Calculated properties

Compound & Symmetry & Method & Remark & E$_{form}$ [eV/atom] & experiment \\
\hline
ordered Hg$_{0.4}$Mg$_{0.6}$Te & R3m, No. 160 & WC & - & -0.6 & - \\
La-Ga-Sn compound LaGaSn & P6/mmm, No. 191 & AM05 & - & -0.6 & - \\
scandium indium telluride (ScInTe$_{2}$) & P$\bar{3}$m1, No. 164 & PET-MAD-S 1.6 (machine-learned potential) & - & -1.0 & - \\
zinc cadmium mercury sulfide (Zn$_{3}$CdHg$_{2}$S$_{6}$) & P1, No. 1 & DFT (r2SCAN) & - & -0.7 & - \\
tetragonal AlLiMg2Se4 & #121 & WC & doubtful: it includes the strain energy of another functional's geometry & -1.2 & - \\
PtSn$_{2}$S$_{4}$Se$_{2}$ & C2/m, No. 12 & HSE06+D3(BJ) & doubtful: it includes the strain energy of another functional's geometry & -0.5 & - \\
iron cobalt telluride (FeCo$_{2}$Te$_{4}$) & C2/m, No. 12 & DFT (r2SCAN) & doubtful: it includes the strain energy of another functional's geometry & 0.0 & - \\
Fe-Ir-Cd compound FeIr$_{4}$Cd$_{3}$ & P4/mmm, No. 123 & r2SCAN-L & - & 0.2 & - \\
ordered ZnS$_{0.125}$Se$_{0.25}$Te$_{0.625}$ & Pmm2, No. 25 & hybrid DFT (HSE06) & - & -0.7 & - \\
yttrium iron aluminum germanide (Y$_{2}$FeAl$_{4}$Ge$_{2}$) & I4/mmm, No. 139 & DFT (r2SCAN) & doubtful: it includes the strain energy of another functional's geometry & -0.6 & - \\
Co-Fe-Al compound CoFeAl & I4mm, No. 107 & RPA@PBEsol & doubtful: it includes the strain energy of another functional's geometry & -0.2 & - \\
calcium magnesium iron oxide (Ca$_{3}$MgFe$_{2}$O$_{9}$) & P$\bar{3}$m1, No. 164 & DFT (r2SCAN) & - & -2.3 & - \\
Au5YS4 & P-1 & vdW-DF-C09 & doubtful: it includes the strain energy of another functional's geometry & -0.5 & - \\
Mo$_{3}$ZrS$_{5}$Te$_{3}$ & P3m1, No. 156 & DFT (LDA) & doubtful: it includes the strain energy of another functional's geometry & -0.9 & - \\
molybdenum silicide (MoSi$_{2}$) & P4/mmm, No. 123 & DFT-PBEsol & - & -0.2 & MoSi2 (I4/mmm): formation enthalpy -137.1 kJ/mol (298 K, combustion calorimetry) \\
C$_{12}$Cl$_{8}$N$_{4}$S$_{2}$ & C2/m, No. 12 & SOGGA & doubtful: it includes the strain energy of another functional's geometry & 0.2 & - \\